{"formula": "SiCl4", "sg": "I-43m", "xc": "HSE06+D3", "volume per atom [Å^3/atom]": 36.7}
{"formula": "Mg2PbSe2Te", "sg": "Cmc21", "xc": "DFT-PBEsol", "volume per atom [Å^3/atom]": 31.0}
{"formula": "Hf2W2N3", "sg": "Imm2", "case": "ε_biax = -3% in the (010) plane", "xc": "DFT-PBEsol", "volume per atom [Å^3/atom]": 11.2}
{"formula": "HgB2C8N8", "sg": "P-3m1", "case": "P = 0.5 GPa", "xc": "r²SCAN+D3(BJ)", "volume per atom [Å^3/atom]": 16.0}
{"formula": "TaO2", "sg": "R-3m", "xc": "HSE06+D3(BJ)", "volume per atom [Å^3/atom]": 12.0, "experimental value": "TaO2 (I41/a): volume = 11.31 Å³/atom (diffraction)"}
{"formula": "LiCrO2", "sg": "C2/m", "case": "-0.75% biaxial strain in the (001) plane", "xc": "rigid-ion Morse (force field)", "remark": "doubtful: it relaxed to a cell whose proportions differ from the given one's by over 8%", "volume per atom [Å^3/atom]": 8.7, "experimental value": "unstrained LiCrO2 (R-3m): volume = 8.76 Å³/atom (diffraction)"}
{"formula": "CdHfO3", "sg": "R-3", "case": "P = 6 GPa", "xc": "DFT (r2SCAN)", "volume per atom [Å^3/atom]": 12.7}
{"formula": "ZrNb2Si2C5", "sg": "P3m1", "case": "P3m1 chemical order, 20% hetero-pairs", "xc": "DFT-PBEsol", "volume per atom [Å^3/atom]": 12.9}
{"formula": "BaPdAgBiSb", "sg": "Pma2", "case": "P = 6 GPa", "xc": "DFT (r2SCAN)", "volume per atom [Å^3/atom]": 24.7}
{"formula": "LuSe5", "sg": "Cmcm", "case": "+1.5% biaxial strain in the (010) plane", "xc": "r²SCAN+D3(BJ)", "volume per atom [Å^3/atom]": 27.3}
{"formula": "SnTaPt2Se8", "sg": "P2/m", "xc": "rVV10", "volume per atom [Å^3/atom]": 24.2}
{"formula": "SnB2VO6", "sg": "R-3", "xc": "SevenNet-l3i5 (machine-learned potential)", "volume per atom [Å^3/atom]": 11.1}
{"formula": "PbZnTe2", "sg": "P4/mmm", "xc": "SOGGA", "volume per atom [Å^3/atom]": 28.0}
{"formula": "Ga6AlP6As", "sg": "R3m", "xc": "GFN1-xTB (tight binding)", "volume per atom [Å^3/atom]": 22.5}
{"formula": "GdPd2Si2", "sg": "I4/mmm", "case": "-1.5% uniaxial strain along [001]", "xc": "DFT (r2SCAN)", "volume per atom [Å^3/atom]": 17.1}
{"formula": "NiCuAl", "sg": "Imma", "xc": "HSEsol", "volume per atom [Å^3/atom]": 12.1}
{"formula": "BaSb4O6", "sg": "P4/mmm", "xc": "DFT-PBEsol", "volume per atom [Å^3/atom]": 15.8}
{"formula": "Ca4Zn2N2BiSb", "sg": "P4/mmm", "xc": "DFT (r2SCAN)", "volume per atom [Å^3/atom]": 20.5}
{"formula": "PtV2Se6", "sg": "C2/m", "case": "magnetic ordering: ferromagnetic", "xc": "r²SCAN+D3(BJ)", "volume per atom [Å^3/atom]": 20.7}
{"formula": "C14H18Au2Cl4N2", "sg": "C2/m", "xc": "HSE06+D3", "volume per atom [Å^3/atom]": 11.5, "experimental value": "volume = 11.88 Å³/atom (298 K, diffraction)"}
{"formula": "CaCdNb4O12", "sg": "C2/m", "xc": "DFT (r2SCAN)", "volume per atom [Å^3/atom]": 13.0}
{"formula": "SrRh2O6", "sg": "P-31m", "xc": "MACE-MPA-0 (machine-learned potential)", "volume per atom [Å^3/atom]": 14.4}
{"formula": "Hf2Re3Fe", "sg": "R-3m", "xc": "MACE-MPA-0 (machine-learned potential)", "volume per atom [Å^3/atom]": 16.7}
{"formula": "ZrTiVN4", "sg": "Cmc21", "xc": "DFT (r2SCAN)", "volume per atom [Å^3/atom]": 10.1}
{"formula": "CaLaAuGa", "sg": "P-43m", "xc": "PET-OMat-S (machine-learned potential)", "volume per atom [Å^3/atom]": 26.0}
{"formula": "CrPd2", "sg": "P21/m", "case": "ε_biax = +2.4% in the (001) plane", "xc": "PET-OMat-S (machine-learned potential)", "volume per atom [Å^3/atom]": 15.3}
{"formula": "CsCl-type VRu", "case": "initially CsCl-type", "xc": "DFT-PBEsol", "volume per atom [Å^3/atom]": 13.1, "experimental value": "volume = 13.37 Å³/atom (diffraction)"}
{"formula": "Sc3As2Se", "sg": "P63/mmc", "xc": "DFT-PBEsol", "volume per atom [Å^3/atom]": 20.0}
{"formula": "TiMo2Ni", "sg": "R-3m", "xc": "DFT-PBEsol", "volume per atom [Å^3/atom]": 14.4}
{"formula": "RuO4", "sg": "C2/c", "case": "ε_biax = +1% in the (001) plane", "xc": "rev-vdW-DF2", "volume per atom [Å^3/atom]": 15.5}
{"formula": "ZnGa2S4", "sg": "P-3m1", "xc": "rev-vdW-DF2", "volume per atom [Å^3/atom]": 20.6}
{"formula": "Ba2Cu2AsSbF2", "sg": "P4mm", "case": "ε_biax = +1.2% in the (001) plane", "xc": "DFT (r2SCAN)", "volume per atom [Å^3/atom]": 21.8}